Computed values

Formula	Symmetry	Case	measured	Theory	Remark	Result
SrFe₃V₄O₁₂	C2/m	-	-	PBE+U	-	a 10.56 angstrom; unit-cell edge length b 7.589 angstrom; cell parameter along the c axis 7.506 angstrom; conventional-cell β 134.6 degrees
SiC	Imm2	-4.5% biaxial strain in the (001) plane	unstrained SiC (α, P63mc): density 3.17 g/cm³ (ceramic, sintered with B and Al additions, about 99% dense)	GGA-PBE	-	a 2.969 angstrom; unit-cell edge length b 14.65 angstrom; cell parameter along the c axis 4.743 angstrom; D_calc 3.227 g/cm^3; average nearest-neighbour interatomic distance 1.733 angstrom; shortest center-to-vertex distance in the C coordination polyhedron 1.561 angstrom
HfO₂	P4₂/nmc	uniaxially strained by +3% along [001]	unstrained HfO2 (phase not stated): density 10.108 g/cm³ (X-ray diffraction)	GGA-PBEsol	-	a 3.541 angstrom; cell parameter along the c axis 5.285 angstrom; D_calc 10.55 g/cm^3; average nearest-neighbour interatomic distance 2.046 angstrom; shortest center-to-vertex distance in the Hf coordination polyhedron 2.046 angstrom; longest center-to-vertex distance in the Hf coordination polyhedron 2.046 angstrom
SnGe₅Te₆	Pm	-	-	GGA-PBEsol	-	a 4.286 angstrom; unit-cell edge length b 12.64 angstrom; cell parameter along the c axis 6.018 angstrom; D_calc 6.358 g/cm^3; average nearest-neighbour interatomic distance 2.839 angstrom; conventional-cell β 91.44 degrees
Pb₆SeTe₅	P3̄m1	uniaxially strained by +2% along [112̄0]	-	r²SCAN	-	a 4.588 angstrom; cell parameter along the c axis 22.26 angstrom; D_calc 7.926 g/cm^3; average nearest-neighbour interatomic distance 3.221 angstrom; shortest center-to-vertex distance in the Se coordination polyhedron 3.116 angstrom; longest center-to-vertex distance in the Se coordination polyhedron 3.151 angstrom
La₄TlCoO₈	Cmmm	-	-	PBE+U	-	a 5.941 angstrom; unit-cell edge length b 12.68 angstrom; cell parameter along the c axis 5.892 angstrom
zinc-blende ZnS	F4̄3m	-	a = 5.42 Å (zinc blende, 300 K), density 4.1 g/cm³ (zinc blende, average for mineral)	GGA-PBEsol	-	a 5.356 angstrom; D_calc 4.211 g/cm^3; average nearest-neighbour interatomic distance 2.319 angstrom; shortest center-to-vertex distance in the Zn coordination polyhedron 2.319 angstrom; longest center-to-vertex distance in the Zn coordination polyhedron 2.319 angstrom
ordered W₀.₇₅Mo₀.₂₅Te₂	Pmm2	under biaxial strain of +3% in the (010) plane	-	rev-vdW-DF2	-	a 3.642 angstrom; unit-cell edge length b 13.89 angstrom; cell parameter along the c axis 6.309 angstrom; D_calc 8.683 g/cm^3; average nearest-neighbour interatomic distance 2.755 angstrom; shortest center-to-vertex distance in the Mo coordination polyhedron 2.753 angstrom
Ti₂NbCN₂	P3̄m1	-	-	GGA-PBEsol	-	a 3.025 angstrom; cell parameter along the c axis 7.501 angstrom; D_calc 6.386 g/cm^3; average nearest-neighbour interatomic distance 2.138 angstrom; shortest center-to-vertex distance in the C coordination polyhedron 2.132 angstrom; longest center-to-vertex distance in the C coordination polyhedron 2.132 angstrom
ilmenite-type MnGeO3	R-3	-	a = 5.013 Å (ilmenite, high-pressure phase); MnGeO3 (orthopyroxene, Pbca): density 4.777 g/cm³ (calculated from lattice constants, X-ray diffraction)	r²SCAN	-	a 5.017 angstrom; cell parameter along the c axis 14.37 angstrom; D_calc 5.585 g/cm^3; average nearest-neighbour interatomic distance 1.919 angstrom; shortest center-to-vertex distance in the Mn coordination polyhedron 2.085 angstrom; longest center-to-vertex distance in the Mn coordination polyhedron 2.326 angstrom
EuCu₂Sb₂	P4/nmm	-	a = 4.504, c = 10.824 Å (XRD)	PBE+U	-	a 4.592 angstrom; cell parameter along the c axis 10.77 angstrom
SnZnO₂	P4mm	-	-	r²SCAN+rVV10	-	a 3.820 angstrom; cell parameter along the c axis 4.569 angstrom; D_calc 5.382 g/cm^3; average nearest-neighbour interatomic distance 2.044 angstrom; shortest center-to-vertex distance in the O coordination polyhedron 1.993 angstrom; longest center-to-vertex distance in the O coordination polyhedron 2.197 angstrom
W₃Mo₃PtAg	Pmmm	-	-	r²SCAN	-	a 3.965 angstrom; unit-cell edge length b 3.990 angstrom; cell parameter along the c axis 7.904 angstrom; D_calc 15.17 g/cm^3; average nearest-neighbour interatomic distance 2.794 angstrom
Al₃NPAs	P3m1	-	-	GGA-PBEsol	-	a 3.653 angstrom; cell parameter along the c axis 9.110 angstrom; D_calc 3.167 g/cm^3; average nearest-neighbour interatomic distance 2.148 angstrom
Cd3ZnO4	P-1	C2/m order	-	GGA-PBE	-	a 3.288 angstrom; unit-cell edge length b 5.714 angstrom; cell parameter along the c axis 5.728 angstrom; D_calc 7.637 g/cm^3; average nearest-neighbour interatomic distance 2.269 angstrom
CdHg2S3	Cm	-2% biaxial strain in the (100) plane	-	GGA-PBEsol	-	a 7.301 angstrom; unit-cell edge length b 12.21 angstrom; cell parameter along the c axis 7.043 angstrom; D_calc 6.818 g/cm^3; average nearest-neighbour interatomic distance 2.515 angstrom; shortest center-to-vertex distance in the S coordination polyhedron 2.511 angstrom
EuIn₂As₂	P6₃/mmc	uniaxially strained by +2% along [11̄00]	unstrained EuIn2As2 (P63/mmc): a = 4.207, c = 17.889 Å (single crystal, single-crystal X-ray diffraction); unstrained EuIn2As2 (hexagonal, P63/mmc): density 6.438 g/cm³ (single crystal, 90 K, calculated from X-ray cell)	GGA-PBEsol	-	a 4.269 angstrom; cell parameter along the c axis 17.39 angstrom; D_calc 6.513 g/cm^3; average nearest-neighbour interatomic distance 2.772 angstrom; shortest center-to-vertex distance in the As coordination polyhedron 2.708 angstrom; longest center-to-vertex distance in the As coordination polyhedron 3.046 angstrom
SnC	R3m	under biaxial strain of +1.5% in the (0001) plane	-	GGA-PBE	-	a 3.649 angstrom; cell parameter along the c axis 43.85 angstrom; D_calc 6.441 g/cm^3; average nearest-neighbour interatomic distance 2.209 angstrom; shortest center-to-vertex distance in the C coordination polyhedron 2.207 angstrom; longest center-to-vertex distance in the C coordination polyhedron 2.225 angstrom
Hf3Zr5N8	P3m1	-	-	r²SCAN	-	a 3.166 angstrom; cell parameter along the c axis 21.85 angstrom; D_calc 9.661 g/cm^3; average nearest-neighbour interatomic distance 2.274 angstrom
ScNbSn4	F222	+3% biaxial strain in the (010) plane	-	GGA-PBEsol	-	a 5.700 angstrom; unit-cell edge length b 9.310 angstrom; cell parameter along the c axis 10.06 angstrom; D_calc 7.619 g/cm^3; average nearest-neighbour interatomic distance 2.984 angstrom; shortest center-to-vertex distance in the Sc coordination polyhedron 2.980 angstrom
HfMo₅CN₅	P3m1	under biaxial strain of -0.75% in the (0001) plane	-	GGA-PBE	-	a 2.881 angstrom; cell parameter along the c axis 17.25 angstrom; D_calc 9.914 g/cm^3; average nearest-neighbour interatomic distance 2.184 angstrom; shortest center-to-vertex distance in the Mo coordination polyhedron 2.169 angstrom; longest center-to-vertex distance in the Mo coordination polyhedron 2.216 angstrom
In₂AlP₂As	P3m1	-	-	GGA-PBE	-	a 4.151 angstrom; cell parameter along the c axis 10.22 angstrom; D_calc 4.284 g/cm^3; average nearest-neighbour interatomic distance 2.519 angstrom
La4PdNiO8	C2/m	at 3 GPa	-	GGA-PBE	not the ground state	a 13.33 angstrom; unit-cell edge length b 3.905 angstrom; cell parameter along the c axis 7.949 angstrom; D_calc 6.968 g/cm^3; average nearest-neighbour interatomic distance 2.126 angstrom; shortest center-to-vertex distance in the Ni coordination polyhedron 1.948 angstrom
BaSrZr2O6	I-42m	-	-	GGA-PBE	-	a 5.888 angstrom; cell parameter along the c axis 8.454 angstrom; D_calc 5.704 g/cm^3; average nearest-neighbour interatomic distance 2.237 angstrom
Ag₂Cu₂Al	Immm	under biaxial strain of +2.4% in the (100) plane	-	r²SCAN	-	a 2.754 angstrom; unit-cell edge length b 3.766 angstrom; cell parameter along the c axis 14.29 angstrom; D_calc 8.285 g/cm^3; average nearest-neighbour interatomic distance 2.672 angstrom; shortest center-to-vertex distance in the Al coordination polyhedron 2.754 angstrom
enargite-type Cu₃PSe₄	-	-	a = 7.685, b = 6.656, c = 6.377 Å (on the paper's own axes)	r²SCAN	-	a 7.676 angstrom; unit-cell edge length b 6.669 angstrom; cell parameter along the c axis 6.375 angstrom; D_calc 5.470 g/cm^3; average nearest-neighbour interatomic distance 2.315 angstrom; shortest center-to-vertex distance in the Se coordination polyhedron 2.259 angstrom
TaPtS₂Se₂	P3̄m1	under biaxial strain of +0.5% in the (0001) plane	-	PBE+D3(BJ)	-	a 3.529 angstrom; cell parameter along the c axis 10.99 angstrom; D_calc 8.377 g/cm^3; average nearest-neighbour interatomic distance 2.496 angstrom; shortest center-to-vertex distance in the Pt coordination polyhedron 2.383 angstrom; longest center-to-vertex distance in the Pt coordination polyhedron 2.383 angstrom
CdZnSSe	P3m1	-	-	GGA-PBE	-	a 4.092 angstrom; cell parameter along the c axis 6.836 angstrom; D_calc 4.839 g/cm^3; average nearest-neighbour interatomic distance 2.487 angstrom
CdHgSeTe	P3m1	uniaxially strained by -0.5% along [0001]	-	GGA-PBEsol	-	a 4.468 angstrom; cell parameter along the c axis 7.264 angstrom; D_calc 6.870 g/cm^3; average nearest-neighbour interatomic distance 2.697 angstrom; shortest center-to-vertex distance in the Hg coordination polyhedron 2.661 angstrom; longest center-to-vertex distance in the Hg coordination polyhedron 2.780 angstrom
TiVCN	P4/mmm	uniaxially strained by +2% along [001]	-	GGA-PBEsol	-	a 2.958 angstrom; cell parameter along the c axis 4.218 angstrom; D_calc 5.617 g/cm^3; average nearest-neighbour interatomic distance 2.092 angstrom; shortest center-to-vertex distance in the N coordination polyhedron 2.092 angstrom; longest center-to-vertex distance in the N coordination polyhedron 2.109 angstrom
gamma-InSe	-	at 4.5 GPa	InSe (rhombohedral, R3m) at ambient pressure: a = 4.005, c = 24.96 Å (X-ray diffraction), density 5.59 g/cm³	PBE+D3(BJ)	-	a 3.910 angstrom; cell parameter along the c axis 23.72 angstrom; D_calc 6.147 g/cm^3; average nearest-neighbour interatomic distance 2.614 angstrom; shortest center-to-vertex distance in the In coordination polyhedron 2.612 angstrom; longest center-to-vertex distance in the In coordination polyhedron 2.723 angstrom
PdCo₃	R3̄m	-	-	GGA-PBE	-	a 2.595 angstrom; cell parameter along the c axis 25.03 angstrom; D_calc 9.663 g/cm^3; average nearest-neighbour interatomic distance 2.498 angstrom; shortest center-to-vertex distance in the Pd coordination polyhedron 2.595 angstrom; longest center-to-vertex distance in the Pd coordination polyhedron 2.673 angstrom